DFT results

CuInHfSe4 [Imma], Cd substituting for Cu, 1 in 4 by WC (remark: doubtful: it includes the strain energy of another functional's geometry) => substitution energy E_sub -0.48 eV
TiMo3S2Te6 [#156] by r2SCAN+rVV10 => unit-cell parameter a 3.477 Å, unit-cell edge length c 27.39 Å
MgZn2S3 [P63mc], neutral Zn vacancy (site 2 of 2), 36-atom cell by PBEsol+D3(BJ) (remark: doubtful: the moment doesn't fit the electron count, so bands are partly filled on this k-mesh) => net μ_spin per cell 1.75 μB, maximum local spin moment 0.376 μB
actinium thallium selenide AcTlSe2 [#166], (11-20) facet, t_film = 6.8 Å by PET-MAD-S 1.6 (machine-learned potential) => surface formation energy 0.72 J m-2
titanium disulphide (TiS2) [#160], two-dimensional structure, 5-layer by r2SCAN+D3(BJ) => cleaving energy 0.42 J m-2
Cd5S3Se2 [Imm2], (100) surface, 8.4 Å film by DFT-HSE06 => calculated band gap Eg 2.47 eV
intermetallic FeCoNi [#123] by MACE-MPA-0 (machine-learned potential) => bulk modulus B 178 GPa; vs experiment: FeCoNi (alloy, Fm-3m): bulk modulus 177 GPa (from single-crystal sound velocities)
intermetallic CoPt2 [#139] by MACE-MPA-0 (machine-learned potential) => heat of formation -0.10 eV atom⁻¹